Li₂Co₃VO₈ [R3̄m] / r²SCAN / largest local magnetic moment (spin contribution): 0.000 μ_B
YAlO3 [Imma] / PW91 / calculated bandgap energy: 4.45 eV
Nb3TiO8 [Cmmm] / SevenNet-0 (machine-learned potential) (remark: without LO-TO splitting) / maximum zone-center phonon frequency (no LO-TO splitting): 623 1/cm
InAl₄GaN₆ [P3m1] / PET-OMAD-S (machine-learned potential) / heat of formation: -1.04 eV per atom
NaMnF₄ [P2₁/c], spin polarization neglected / PBE / V/N: 12.6 Å³ per atom; vs experiment: NaMnF4 (P21/c): volume 12.81 Å³/atom (diffraction)
Cd2TeSe [P-4m2], -4.5% biaxial strain in the (001) plane / PBE / lattice parameter a: 4.320 Å / lattice parameter c: 6.750 Å / mass per unit volume: 5.686 g/cm^3 / ⟨d_NN⟩: 2.710 Å / minimum first-shell distance around Te: 2.808 Å / longest Te bond length in the first coordination shell: 2.808 Å
magnesium monoxide (MgO) [F4̄3m] / PET-OMat-S+D3(BJ) (machine-learned potential) / Voigt–Reuss–Hill shear modulus: 51.81 GPa / modulus of elasticity (Hill average): 135.8 GPa / stiffness matrix element C11: 155.0 GPa / stiffness matrix element C12: 102.1 GPa / stiffness matrix element C44: 81.03 GPa; vs experiment: MgO (Fm-3m): shear modulus 130.8 GPa; MgO (cubic, Fm-3m): Young's modulus 320 GPa
La₂LuAlO₆ [P6̄m2] / HSE06@PBE / calculated bandgap energy: 4.92 eV
scandium orthotantalate (ScTaO₄) [P2₁] / SevenNet-0+D3(BJ) (machine-learned potential) / heat of formation: -3.26 eV per atom
W₂CoAl₅ [P4/mmm], +1.5% [100] uniaxial strain, lateral dimensions fixed / PBEsol / magnetization M: 0.21 μB/atom
Ti₅NiBSi₂ [Amm2], (001)-plane biaxial strain: +1% / PBE / D(E) averaged from about 0.2 eV below to about 0.2 eV above E_F: 0.930 states/eV per atom
SrCaRu₂O₆ [I4̄2m] / MACE-MPA-0 (machine-learned potential) / V/N: 12.2 Å³ per atom
barium diazenide (BaN₂) [C2/c], [100] axis strained uniaxially by -3.6% / PET-OMat-S (machine-learned potential) / elastic strain energy: 2.532 meV atom⁻¹ / stress along the uniaxial loading direction (positive for tension): -1.200 GPa
hexagonal GST225 / PET-OMat-S (machine-learned potential) (remark: doubtful: it includes the strain energy of another functional's geometry) / heat of formation: -0.11 eV per atom; vs experiment: formation enthalpy -0.1107 eV/atom (layered tetradymite-like, 298 K, silver-saturated, extrapolated from 455-505 K, EMF of galvanic cells)
Fe₂SbPSe₆, atomically thin sheet, isotropic in-plane strain of +6% / r2SCAN+rVV10 / magnetization M: 0.20 μB/atom
ZrTiSnTe₆, atomically thin sheet / HSE06 (remark: doubtful: this k-mesh is coarse for a metal) / work function: 5.01 eV
MgAuZn2 [Fm-3m] / PBEsol / V/N: 15.5 Å³ per atom
Sn₅Cd₃O₈ [P4mm] / MACE-MPA-0 (machine-learned potential) (remark: doubtful: it includes the strain energy of another functional's geometry) / heat of formation: -1.26 eV per atom
ZrVCl₆ [Fm3̄m] / PBEsol (remark: not the ground state) / V/N: 28.7 Å³ per atom
Zr₄Nb₂C₃N₃ [P3m1] / PBEsol / V/N: 11.7 Å³ per atom
corundum-type diindium trioxide, (0001)-plane biaxial strain: +1% / PBEsol / elastic strain energy: 2.344 meV atom⁻¹ / mean in-plane normal stress in the tension-positive convention: 3.070 GPa
ZrSiC₂ [P6₃mc] / PBEsol / hole effective mass (harmonic mean over directions): 0.708 m_0
ordered GaP₀.₆₂₅As₀.₃₇₅ [Pm], (100)-plane biaxial strain: +1% / PBE / elastic strain energy: 2.028 meV atom⁻¹ / mean in-plane normal stress in the tension-positive convention: 1.530 GPa
CrB-type SrSi [Cmcm] / PBE / lattice parameter a: 4.820 Å / b: 11.39 Å / lattice parameter c: 4.048 Å / mass per unit volume: 3.460 g/cm^3 / ⟨d_NN⟩: 2.877 Å; vs experiment: a = 4.83, b = 11.33, c = 4.04 Å (diffraction, on the paper's own axes), density 3.39 g/cm³ (CrB type (CaSi isotype), single crystal)
TaCrN₂ [Imm2] / optB88-vdW / heat of formation: -1.19 eV per atom
C-type lutetium sesquioxide / r2SCAN+D3(BJ) / lowest Γ-point phonon frequency excluding acoustic modes (imaginary reported as negative): 82.04 1/cm
Na4H3F [P4/mmm], +1.5% shear strain between [110] and [001] / r²SCAN / calculated min. direct gap: 5.384 eV
MgFeCr₄O₈ [Imm2], [100] axis strained uniaxially by -1.5% / PBE (remark: doubtful) / D(E) averaged from about 0.4 eV below to about 0.4 eV above E_F: 0.213 states/eV per atom / degree of spin polarisation around E_F: -99.17 %
cubic barium metastannate, [001] axis strained uniaxially by -1% / rigid-ion Morse (force field) / elastic strain energy: 0.975 meV atom⁻¹ / stress along the uniaxial loading direction (positive for tension): -2.254 GPa
WMoSe₂Te₂ [P6̄m2], (0001)-plane biaxial strain: -2.25% / r2SCAN+D3(BJ) / elastic strain energy: 14.64 meV atom⁻¹ / mean in-plane normal stress in the tension-positive convention: -4.745 GPa
hexagonal InGaO₃ [P6₃/mmc] / PBEsol / mass per unit volume: 6.671 g/cm^3 / ⟨d_NN⟩: 1.992 Å / lattice parameter a: 3.329 Å / lattice parameter c: 12.06 Å / mean distance between the indium site and the 6 closest atoms: 2.192 Å; vs experiment: a = 3.31, c = 12.039 Å (diffraction)
24R-SiC [R3m] / PBE / hole effective mass (harmonic mean over directions): 0.611 m_0; vs experiment: SiC (α, hexagonal, P63mc): hole mass 1 m_e